DFT results

When sillenite Bi12SiO20 is calculated with HSE, the computed direct gap Eg^dir is 3.97 eV.

Experiment gives MgB2 (P6/mmm) a volume of 9.68 Å³/atom (diffraction). When AlB2-type MgB2 (#191) is calculated with PET-MAD (a learned potential that was trained on r2SCAN), at its own relaxed structure and not DFT's, the cell volume per atom is 9.4 Å3/atom.

We ran revTPSS, Reuss's bound, as under hydrostatic pressure on Ba1 F4 Zn1 (#36) and found that its bulk modulus B0 is 53 GPa.

Experimentally, La2Hf2O7 (Fd-3m) has a highest zone-centre phonon of 755 cm⁻¹ (pyrochlore, powder, highest Raman-active mode, F2g, Raman spectroscopy). We ran GGA-PBE on La2Hf2O7 pyrochlore (remark: without LO-TO splitting) and found that its top zone-centre optical mode is 728 1/cm.

As measured, WO2 (P21/c) has a = 4.86, c = 2.77 Å (distorted rutile, rutile-type subcell of distorted structure, on the paper's own axes). When monoclinic WO2 is calculated with HSEsol, the unit cell dimension a is 5.507 Å, the lattice parameter b is 4.883 Å, the c-axis lattice parameter is 5.627 Å and the ∠(a, c) is 121.00 deg.

When K3YF6 (P21/c) is calculated with PBE+D3 (remark: the highest polar mode's), the ωTO(Γ) is 399 1/cm.

When wulfenite (PbMoO4) (I41/a) is calculated with HSE, the computed energy band gap is 3.99 eV.

Measurements on O5 Sb2 (C2/c) find a formation enthalpy of -971.9 kJ/mol (298 K). We ran BEEF-vdW, with its ensemble's spread on O5 Sb2 (#15) and found that its formation energy from the elements is -1.18 eV/atom.

In the lab, F1 O5 Pb1 Se1 V1 (Pbca) shows a volume of 14.46 Å³/atom (293 K, diffraction). When F1 O5 Pb1 Se1 V1 (#61) is calculated with SCAN, the cell volume per atom is 14.3 Å3/atom.

We ran vdW-DF-cx on Gd1 Si1 (#62) and found that its μ_spin(Gd) is 7.03 Bohr magnetons.

When InAs (F-43m) is measured, the C44 is 39.59 GPa. We ran vdW-DF3-opt2 on zinc-blende InAs (#216) and found that its elastic constant C33 is 73.2 GPa, its elastic constant C44 is 33.7 GPa and its elastic constant C66 is 33.7 GPa.

We ran MS2 on K2 Pd1 Se10 (#55) and found that its formation energy from the elements is -0.43 eV/atom.

Experiment gives NiSO4 (Cmcm) a = 5.155, b = 7.842, c = 6.338 Å (diffraction, on the paper's own axes). When NiSO4 (Cmcm) is calculated with vdW-DF2, the unit cell dimension a is 5.276 Å, the lattice parameter b is 8.041 Å and the c-axis lattice parameter is 6.517 Å.

As measured, PbCrO4 (P21/c) has a volume of 14.62 Å³/atom (diffraction). When PbCrO4 (P21/c) is calculated with r²SCAN, the cell volume per atom is 14.7 Å3/atom.

When Mo3 Sb7 (#229) is calculated with optB88-vdW, the cell volume per atom is 22.8 Å3/atom.

Measurements on LiCl (Fm-3m) find an electronic permittivity of 2.68. When rock-salt LiCl is calculated with r2SCAN+D3, the clamped-ion dielectric permittivity ε(∞) is 2.87.